formula & symmetry & system & theory & remark & result & observed \\
\hline
tetragonal GdFe$_4$Ga$_8$ & I4/mmm, no. 139 & - & DFT (r2SCAN) & - & formation energy -0.2 eV/atom & - \\
tetragonal Pd$_4$As & P$\bar{4}$2$_1$c, no. 114 & - & DFT (r2SCAN) & - & shear modulus 34 GPa; Young's modulus 96 GPa & - \\
rhombohedral Hf$_5$N$_4$ & R$\bar{3}$m, no. 166 & - & DFT (r2SCAN) & - & magnetic moment 0.0 μB/atom & - \\
(1 1 0)-oriented cubic BaCd surface & Pm$\bar{3}$m, no. 221 & - & DFT (r2SCAN) & - & work function 2.5 eV & - \\
tetragonal Cu$_5$S$_4$ & I$\bar{4}$2m, no. 121 & - & r2SCAN+rVV10 & - & contrast of the reflectance between polarisations at 633 nm 6 points & - \\
(10$\bar{1}$1)-oriented hexagonal GdFe$_4$B surface & P6/mmm, no. 191 & - & DFT (r2SCAN) & - & surface energy 2.2 J/m2 & - \\
pyrite-type palladium diselenide & - & - & optB86b-vdW & - & volume 20 Å³/atom & PdSe2 (Pbca): volume = 21.20 Å³/atom (diffraction) \\
hexagonal PrRh6P4 & P-6 & (10-11)-oriented surface & DFT (r2SCAN) & - & surface energy 1.4 J/m2 & - \\
(3 3 $\bar{1}$)-oriented monoclinic Hg$_2$BeTe$_3$ surface & Cc, no. 9 & - & DFT (r2SCAN) & - & surface energy 0.2 J/m2 & - \\
Ti3GeO8 & C222 & - & r2SCANh & - & calculated least direct gap 3.70 eV; calculated band gap with spin-orbit coupling 3.69 eV; density 4.30 g/cm³; energy above competing phases 32 meV/atom & - \\
(11$\bar{2}$0)-oriented rhombohedral Ag$_6$In surface & R$\bar{3}$, no. 148 & - & DFT (r2SCAN) & - & surface energy 0.9 J/m2 & - \\
tetragonal Mg$_3$MnTe$_4$ & P$\bar{4}$m2, no. 115 & temperature: 300, grain: 50, mass of: Mg, mass: 112.4 & Boltzmann equation in r2SCAN, with Mg's mass set to 112.4 & without scattering by spins & lattice thermal conductivity along b at 300 K by the Boltzmann equation in r2SCAN, with one element's mass changed 7.49 W/(m K); lattice thermal conductivity along c at 300 K by the Boltzmann equation in r2SCAN, with one element's mass changed 7.02 W/(m K); mean lattice thermal conductivity in grains of 50 nm at 300 K by the Boltzmann equation in r2SCAN, with one element's mass changed 2.53 W/(m K) & - \\
ScVO2(SO3)2 & P21/c & - & Boltzmann equation in r2SCAN & - & share of the lattice thermal conductivity that is tunnelling between modes at 300 K by the Boltzmann equation in r2SCAN 26.32 %; ratio of the best direction's lattice thermal conductivity to the worst's at 300 K by the Boltzmann equation in r2SCAN 1.52; lattice thermal conductivity in its worst direction at 300 K by the Boltzmann equation in r2SCAN 1.46 W/(m K); mean width of the phonons, as a share of their frequency, at 300 K by the Boltzmann equation in r2SCAN 2.82 %; mean lattice thermal conductivity at 300 K by the Boltzmann equation in r2SCAN 1.77 W/(m K) & - \\
DyVO4 & I41/amd & - & BSE on r2SCAN & - & linear dichroism of the O K edge 1.55 Mb; depth of the O K edge's first peak under the conduction band by the Bethe-Salpeter equation 2.2 eV & - \\
tetragonal Ba$_2$Pd$_6$As$_5$ & I4/mmm, no. 139 & - & DFT (r2SCAN) & - & magnetic moment 0.0 μB/atom & - \\
rhombohedral Zn$_2$InSbO$_6$ & R3, no. 146 & - & DFT (r2SCAN) & - & static dielectric constant 16 & - \\
orthorhombic calcium bismuth tantalate & - & - & hybrid DFT (HSE06) & - & volume 14 Å³/atom & volume = 13.21 Å³/atom (diffraction) \\
tetragonal Ni$_7$InAs$_2$ & I4/mmm, no. 139 & - & r2SCAN+rVV10 & - & shear modulus 54 GPa; Young's modulus 148 GPa & - \\
Sc2TeSe2 & Immm & - & DFT (r2SCAN) & - & lattice thermal conductivity along a at 300 K by the Boltzmann equation in r2SCAN 7.20 W/(m K); lattice thermal conductivity along b at 300 K by the Boltzmann equation in r2SCAN 6.67 W/(m K); lattice thermal conductivity along c at 300 K by the Boltzmann equation in r2SCAN 4.44 W/(m K); free path beyond which half of the heat is carried at 300 K by the Boltzmann equation in r2SCAN 31.4 nm; mean lattice thermal conductivity with one isotope of each element at 300 K by the Boltzmann equation in r2SCAN 6.19 W/(m K); share of the heat-carrying phonons' scattering that is by four-phonon collisions at 300 K by the Boltzmann equation in r2SCAN 15.2 % & - \\
monoclinic KMn$_3$O$_6$ & C2/c, no. 15 & - & r2SCAN+U & the magnetic order is undecided & magnetic moment 1.0 μB/atom & - \\
monoclinic Ti$_3$NbC & C2/m, no. 12 & - & r2SCAN, harmonic & - & top of the phonon spectrum by r2SCAN 641 cm⁻¹; lowest phonon among the waves that double the cell (negative if imaginary) by r2SCAN 72 cm⁻¹; ratio of the lowest phonon gap's upper edge to its lower (1 if there is no gap) by r2SCAN 1.03; harmonic heat capacity per volume at 298 K by r2SCAN 2.352 MJ/(m³·K) & - \\
tetragonal Zr$_3$Os & I$\bar{4}$2m, no. 121 & - & DFT (r2SCAN) & - & volume 21 Å³/atom & - \\
CaAg2Ge2 & I4/mmm & (112) surface & DFT (r2SCAN) & - & surface energy 0.8 J/m2 & - \\
wurtz-stannite Cu$_2$MgSiS$_4$ & - & - & Boltzmann equation in r2SCAN & - & share of the lattice thermal conductivity that is tunnelling between modes at 300 K by the Boltzmann equation in r2SCAN 4.00 %; ratio of the best direction's lattice thermal conductivity to the worst's at 300 K by the Boltzmann equation in r2SCAN 1.30; lattice thermal conductivity in its worst direction at 300 K by the Boltzmann equation in r2SCAN 4.15 W/(m K); mean width of the phonons, as a share of their frequency, at 300 K by the Boltzmann equation in r2SCAN 2.70 %; mean lattice thermal conductivity in r2SCAN at 300 K 4.84 W/(m K) & - \\